Computed values

We ran r2SCAN meta-GGA on the (100) surface of In4AlP2Sb3 (C2) (14.6 Å film) and found that its mean distance to the nearest neighbour is 2.582 Å, its distance between the film's outermost nuclei is 14.87 Å and its shortest distance between two atoms is 2.386 Å.
We ran r2SCAN meta-GGA on $\mathrm{Cd_{Li}}$ (site 2 of 2) in Li$_2$ScRhO$_4$ (P2/m) (1 in 8) and found that its net spin moment of the cell is 1 μB and its largest spin moment on one atom is 0.189 μB.
We ran SOGGA on NbNi$_4$P$_2$(001) (P4$_2$/mnm) (7.0 Å film) and found that its density of states within about 0.2 eV of the Fermi level is 0.791 states/eV per atom.
We ran r²SCAN+SOC on $\mathrm{Co_{Ni}}$ in YbNiSb half-Heusler (1 in 8) (remark: 4f moments left out) and found that its density of states within about 0.4 eV of the Fermi level is 0.869 states/eV per atom, its net spin moment of the cell is 3.374 μB, its largest spin moment on one atom is 1.753 μB and its largest orbital moment on one atom, in size is 0.139 μB.
When SrMg$_2$Au$_4$Al(10-10) (R-3m) (5.2 Å film) is calculated with r2SCAN meta-GGA, the surface energy is 0.9 J/m2.
We ran r2SCAN meta-GGA on magnesium boron nitride (P6$_3$/mmc) and found that its lattice constant a is 3.535 Å and its lattice constant c is 16.00 Å. When it is measured, a = 3.545, c = 16.035 Å (diffraction).
When Co substituting for Al in NiAs-type AlAs (P63/mmc) (1 in 18) is calculated with PBEsol+DMFT, the largest lasting moment of a d shell in the paramagnet is 0.208 μB and the largest instantaneous moment of a d shell is 1.390 μB.
When LiBa$_2$RuO$_6$(110) (Fm-3m) (5.6 Å film) is calculated with DFT (PBEsol), the density of states within about 0.2 eV of the Fermi level is 0.336 states/eV per atom, the spin polarisation near the Fermi level is 59.76 % and the largest spin moment on one atom is 0.449 μB.